DFT results

When Hf₂ZrTiN₄ in P2/m (biaxially strained by +2% in the (001) plane) is calculated with PBEsol, the volume is 11.3 Å³ per atom.
We ran PBE on Sr₂TiN₂F₂ in I4/mmm (10 GPa) and found that its volume is 14.0 Å³ per atom.
We ran PBEsol on cubic Cs3AlF6 in Fm-3m (+1% uniaxial strain along [110], other dimensions held) and found that its lowest optical phonon at the zone centre (negative if imaginary) is -48.32 cm⁻¹, its mean electronic relative permittivity is 2.321 and its long-wavelength refractive index (mean over directions) is 1.523.
We ran PBE+U on MnCo₂Cr₂O₈ in C2/m and found that its lattice constant a is 9.537 Å, its lattice constant b is 5.814 Å, its lattice constant c is 5.055 Å and its β of the conventional cell is 97.90 °.
When Nb₂AlNi in Pmm2 (8 GPa) is calculated with PBE, the density of states at the Fermi level is 0.955 states/eV per atom and the mean Fermi velocity is 2.481 10⁵ m/s.
We ran PBEsol on CsPbBr₂I in Imma (C2/m ordering) and found that its energy of formation is -1.33 eV per atom.
When BaCaW₂O₈ in I-4 (biaxially strained by -1% in the (001) plane) is calculated with LDA, the computed band gap is 4.02 eV.
We ran PBEsol on AgAuSn in I4mm and found that its density of states within about 0.2 eV of the Fermi level is 0.269 states/eV per atom.
When Sn₂SSe₃ in P-3m1 (uniaxial [1-100] strain of +2%, laterally clamped) is calculated with HSE06@PBE, the computed smallest direct gap is 1.490 eV.
When MgZnSn2O6 in Pm is calculated with PBEsol, the volume is 11.8 Å³ per atom.
We ran PBE0@PBE on HfSSe in Pm (biaxially strained by -0.5% in the (001) plane) and found that its computed band gap is 1.67 eV.
When K₂Sn₂AsSb in P3m1 (-1% uniaxial strain parallel to [1-100]) is calculated with PET-OMAD-S+D3(BJ) (machine-learned potential), the energy relative to the unstrained cell is 0.362 meV/atom and the uniaxial stress, positive in tension is -0.372 GPa.
In experiments on Bi (R-3m), the highest zone-centre phonon is 98 cm⁻¹ (rhombohedral (A7), Raman). We ran PET-OMat-S (machine-learned potential) on rhombohedral Bi in R-3m (remark: without LO-TO splitting) and found that its top optical phonon is 93 cm⁻¹.
When Al₃As₂Sb in P3m1 is calculated with LDA, the energy of formation is -0.36 eV per atom.
We ran PBEsol on Mn₂PBr in P3m1 (remark: not the ground state) and found that its energy of formation is 0.04 eV per atom.
We ran PBE on InGaSb2 in P3m1 (remark: doubtful) and found that its shear modulus (Hill average) is 22.53 GPa, its Young's modulus (Hill average) is 56.78 GPa, its elastic constant C11 is 71.30 GPa, its elastic constant C12 is 25.95 GPa, its elastic constant C13 is 18.47 GPa and its elastic constant C33 is 87.10 GPa.
When a sheet of AlBSb2 is calculated with PBE+D3(BJ), the ionization potential is 4.76 eV.
Measurements on ZnGeN2 (Pna21) find a band gap of 3.2 eV (powder, diffuse reflectance at room temperature). We ran PBEsol0 on ZnGeN2 in R3m and found that its computed smallest direct gap is 1.158 eV.
When Ta₂Nb₃C₂N₃ in Amm2 is calculated with SevenNet-0 (machine-learned potential), the bulk modulus is 286 GPa.
We ran PET-OMat-S (machine-learned potential) on GeCSi6 in R3 (-2% biaxial strain in the (0001) plane) and found that its volume is 15.9 Å³ per atom.
When In₄GaBP₆ in Cm (in the unit cell of In₄GaBAs₆) is calculated with r2SCAN (remark: doubtful: the result may have an error that comes from the set-up or the analysis), the mean distance from the P site to its first shell of neighbours is 2.503 Å.
We ran PBEsol on Fe₂Si₃ in P-4c2 (+0.75% uniaxial strain parallel to [100]) and found that its volume is 11.7 Å³ per atom.
When InGaAlP₃ in P3m1 is calculated with HSE06, the computed smallest direct gap is 1.644 eV.
When ZrTaC₂ in P4/mmm is calculated with PBE, the energy of formation is -0.81 eV per atom.
We ran PBE+D3 on 4H-SnS₂ in P6₃mc (biaxially strained by +0.8% in the (0001) plane) and found that its volume is 23.5 Å³ per atom.
We ran PBE on SrBiCuO₃ in Cmcm and found that its mean electron mass is 0.44 electron masses.
When La₂PbSnS₆ in P2₁/c is calculated with PET-OMat-S (machine-learned potential), the volume is 25.8 Å³ per atom.
We ran PBEsol on Fe₃NiB₂ in Fmm2 (under +3.6% shear between [100] and [010]) and found that its computed band gap is 0.00 eV.
When ScInN₂ in Pmm2 (+1.5% biaxial strain in (001), no Poisson relaxation) is calculated with PBEsol, the mean in-plane stress, positive in tension is 6.624 GPa.
In the lab, RhO2 (P42/mnm) shows a formation enthalpy of -244.9 kJ/mol, or -0.8462 eV/atom (powder, 298.15 K, solid-state EMF cell). We ran PBE on rutile-type RhO₂ and found that its energy of formation is -0.76 eV per atom.
When InGaAl₂Sb₄ in P3m1 (-3% biaxial strain in (0001), no Poisson relaxation) is calculated with PET-MAD-S 1.6 (machine-learned potential) (remark: without LO-TO splitting), the top optical phonon is 339 cm⁻¹.
When Fe5Ni2Pt in Pm (at 6 GPa) is calculated with rVV10, the density of states within about 0.2 eV of the Fermi level is 1.257 states/eV per atom, the spin polarisation near the Fermi level is -14.09 % and the largest spin moment on one atom is 2.450 μB.